r2SCAN meta-GGA run on NbMoCSi (P3m1), B substituting for C, 11.1% B finished: lattice parameter a = 3.005 Å, length of lattice vector c = 6.789 Å, avg. dopant–NN distance (6 neighbors) = 2.278 Å, change in average atomic volume = 0.470 %
GGA-PBE run on monoclinic Al₄As₃F₃ (Cm, monoclinic) finished: directionally averaged hole effective mass (harmonic mean) = 0.303 m_e
SevenNet-0 (machine-learned potential) run on wurtzite zinc(II) oxide finished: volume per atom = 12.4 Å3/atom; vs experiment: volume = 11.80 Å³/atom (diffraction)
GGA-PBE run on rhombohedral Li-Pd-Cd-In compound Li₄PdCdIn₂ (R3m, rhombohedral), Au incorporated on the Cd sublattice (AuCd), 1 in every 4 substituted finished: substitution energy = -0.77 eV